{"formula": "Mg3SnSe2Te2", "sg": "P4/mmm", "xc": "GGA-PBEsol", "theoretical VBM–CBM gap [eV]": 0.00}
{"formula": "Pt2Sn3", "sg": "P2_1/m", "case": "under biaxial strain of +3% in the (010) plane", "xc": "HSE", "density of states N(E) averaged over approximately EF ± 0.2 eV [states/eV per atom]": 0.275}
{"formula": "full-Heusler MnCo2Ge", "case": "under biaxial strain of -0.8% in the (001) plane", "xc": "GGA-PBEsol", "net magnetization [μB/atom]": 1.25, "observed": "unstrained MnCo2Ge (Fm-3m): saturation moment per atom = 1.245 μB (5 K, SQUID magnetometry)"}
{"formula": "Mn2GeCl6", "sg": "C2/m", "xc": "r2SCAN+rVV10", "Cl-site bond length averaged over the 3 nearest neighbours [Å]": 2.579}
{"formula": "Cd3Mg3SSe5", "sg": "Cm", "xc": "r²SCAN", "theoretical VBM–CBM gap [eV]": 2.05}
{"formula": "VN (vanadium nitride)", "sg": "I4/mmm", "xc": "r²SCAN", "V/N [Å³ per atom]": 8.7, "observed": "VN (Fm-3m): volume = 8.77 Å³/atom (diffraction)"}
{"formula": "CsNaTlBi", "sg": "R3m", "xc": "PET-OMat-S (machine-learned potential)", "E_form [eV/atom]": -0.30}
{"formula": "Ga3Al5PAs7", "sg": "R3m", "case": "at 3 GPa", "xc": "MVS", "hole eff. mass (directional harmonic avg.) [m₀]": 0.353}
{"formula": "SrPbSn2O6", "sg": "P4/nbm", "xc": "G0W0+BSE", "589 nm refractive index with excitonic contributions included": 2.175}
{"formula": "BaAu2Al2", "sg": "P4/nmm", "case": "at 2 GPa", "xc": "TM", "density of states N(E) averaged over approximately EF ± 0.2 eV [states/eV per atom]": 0.604}
{"formula": "MoAs2 (molybdenum diarsenide)", "sg": "C2/m", "case": "+3.6% (001) biaxial strain, out-of-plane dimension fixed", "xc": "LDA", "density of states N(E) averaged over approximately EF ± 0.2 eV [states/eV per atom]": 0.483}
{"formula": "PtCuPTe2", "sg": "Cmc2_1", "case": "under biaxial strain of +2% in the (100) plane", "xc": "HSE", "density of states N(E) averaged over approximately EF ± 0.2 eV [states/eV per atom]": 0.156}
{"formula": "ordered Na0.8Li0.2I", "sg": "R-3m", "xc": "mBJ", "CBM effective mass [m₀]": 0.35}
{"formula": "RhSn4", "sg": "P3_121", "case": "under biaxial strain of -1% in the (11-20) plane", "xc": "HSE", "theoretical VBM–CBM gap [eV]": 0.00}
{"formula": "Co7Ag", "sg": "Fmm2", "case": "+3% (001) biaxial strain, out-of-plane dimension fixed", "xc": "GGA-PBEsol", "average nearest-neighbour interatomic distance [Å]": 2.482, "shortest Ag–X distance (X in the first shell) [Å]": 2.525, "maximum distance from Ag to its first-shell neighbors [Å]": 2.641}
{"formula": "MgSiO3 post-perovskite", "sg": "Cmcm", "case": "+1.2% uniaxial strain along [100]", "xc": "DD-RSH-CAM", "theoretical VBM–CBM gap [eV]": 8.84, "observed": "unstrained MgSiO3 (enstatite, Pbca): band gap = 8.8 eV (300 K, normal-incidence specular reflectance)"}